Crystal; Space group; System; Method; Remark; Result; expt.
beta″-MgAl3; -; -; PET-OMAD, Reuss's bound at 300 K (on a structure that the potential relaxed and DFT didn't); -; MLIP-predicted bulk modulus (Reuss average) at 300 K 50 GPa; -
SrPtAl3; I4mm; -; r2SCAN; -; formation energy -0.73 eV per atom; -
Cs2TlAlF6; Fm-3m, #225; -; r2SCAN; -; "optical dielectric constant 2.48; lowest Γ-point optical vibrational wavenumber 62 cm-1; frequency of the highest optical mode at the Γ point (LO–TO splitting included) 615 cm-1"; -
BaPtAl3; I4mm, #107; -; r2SCAN; -; K0 74 GPa; -
antiperovskite Lu3InN; -; -; r2SCAN; -; magnetic moment per atom 0.00 Bohr magnetons per atom; -
LiZnSb; F-43m, #216; -; HSE06+D3; -; "calculated direct gap Eg^dir 1.93 eV; crystal density 5.37 g/cc; energy relative to the most stable decomposition products 17 meV atom⁻¹"; LiZnSb (GaGeLi type, P63mc): density = 5.222 g/cm³
CuBe2GaTe4; I-42m, #121; -; HSE06; -; "calculated direct gap Eg^dir 2.36 eV; calculated SOC-corrected band gap 1.36 eV; crystal density 5.52 g/cc; energy relative to the most stable decomposition products 20 meV atom⁻¹"; -
CsPbBr3; Cmcm, #63; -; r²SCAN+rVV10; -; "hole effective mass in the heaviest direction 1.13 m0; separation ΔE between the top valence band and the next lower band at the hole band edge 0.51 eV; minimum energy separation to the next conduction band for states near the CBM 0.03 eV; smallest separation ΔE_min to the next band for near-edge hole states 0.39 eV"; CsPbBr3 (Pnma): hole mass = 0.26 m_e (angle-resolved photoelectron spectroscopy)
LiScO2; I41/amd; -; r2SCAN; -; magnetic moment per atom 0.00 Bohr magnetons per atom; -
Ca2SbI; R-3m, #166; -; r²SCAN+rVV10; -; εs 12.3; -
Li2CdZnP2; R3m, #160; -; r2SCAN; -; "maximum directional lattice thermal conductivity at 300 K from the Boltzmann transport equation with r2SCAN 4.21 W m⁻¹ K⁻¹; r2SCAN BTE mean free path Λ50 at 50% thermal conductivity accumulation at 300 K 72.4 nm; isotopically pure average lattice thermal conductivity at 300 K (r2SCAN, BTE) 4.29 W m⁻¹ K⁻¹"; -
cubic TiAl3; -; -; r2SCAN; -; calculated bandgap energy 0.00 eV; TiAl3 (phase not stated): band gap = 0 eV (metallic, no gap)
cubic CsPbI3; -; -; r²SCAN+rVV10; -; magnetic moment per atom 0.00 Bohr magnetons per atom; -
Cs2LiLuI6; Fm-3m; -; r²SCAN+rVV10; -; "crystal density 4.92 g/cc; energy relative to the most stable decomposition products 3 meV atom⁻¹; E_coh per atom 3.29 eV per atom"; -
Sr2SbBr; R-3m, #166; -; r²SCAN, of the electrons alone, at long wavelengths; -; "refractive index anisotropy (Δn) 0.203; optical index n 2.392"; -
KMgAs; P63/mmc; -; G0W0 with spin-orbit coupling; -; calculated bandgap energy 1.87 eV; -
half-Heusler YPdSb; F-43m, #216; -; HSE06; -; calculated direct gap Eg^dir 1.35 eV; -
K3CoF6; Fm-3m, #225; -; HSE06, on the structure from r²SCAN, of the electrons alone; -; "n_HSE06 1.444; birefringence Δn calculated with HSE06 0.000"; -
L21 ScPd2Al; -; -; PBEsol; -; isochoric thermal pressure coefficient γV at 300 K calculated with PBEsol 5.84 MPa/K; -
AgCu2TaS4; P-42m; -; r²SCAN+rVV10; -; formation energy -0.65 eV per atom; -
Tl2CdSnSe4; I-42m, #121; -; r²SCAN+rVV10; -; formation energy -0.56 eV per atom; -
Cs3CoF6; Fm-3m, #225; -; r2SCAN; -; "crystal density 4.77 g/cc; energy relative to the most stable decomposition products -21 meV atom⁻¹; E_coh per atom 3.94 eV per atom"; -
Cs2ZrO3; Cmcm, #63; -; HSE06; without LO-TO splitting; maximum zone-center phonon frequency (no LO-TO splitting) 713 cm-1; -
CaSnF6; Fm-3m, #225; -; r2SCAN; -; formation energy -3.32 eV per atom; -
NaMgAs; P4/nmm, #129; -; r2SCAN; -; volume 22.7 Å³/atom; volume = 23.18 Å³/atom (diffraction)
LiGeB; F-43m; temperature: 300; r2SCAN; -; "maximum directional lattice thermal conductivity at 300 K from the Boltzmann transport equation with r2SCAN 43.58 W m⁻¹ K⁻¹; 300 K lattice thermal conductivity (LTC) in the lowest-κ direction from r2SCAN Boltzmann transport calculations 43.58 W m⁻¹ K⁻¹; lattice thermal conductivity anisotropy ratio κ_max/κ_min at 300 K (BTE, r2SCAN) 1.00; isotopically pure average lattice thermal conductivity at 300 K (r2SCAN, BTE) 51.00 W m⁻¹ K⁻¹; mean phonon Γ/ω at 300 K (r2SCAN BTE) 1.1 %; r2SCAN BTE mean free path Λ50 at 50% thermal conductivity accumulation at 300 K 198.1 nm"; -
marcasite-type OsP2; -; -; r2SCAN; -; calculated direct gap Eg^dir 1.20 eV; -
Li2TiF6; P42/mnm; -; r²SCAN+rVV10; -; K0 61 GPa; -
YAgZnP2; P3m1, #156; gap: HSE06, wavelength: 589, thickness: 500; r²SCAN with independent particles and HSE06's gap; -; ε∞ (IPA) 13.35; -
LaCuZnP2; P3m1, #156; -; r2SCAN; -; formation energy -0.91 eV per atom; -
YCuSe2; P3m1, #156; -; r2SCAN; -; volume 23.1 Å³/atom; -
cubic MgZrF6; -; -; PBEsol; -; volume 15.9 Å³/atom; -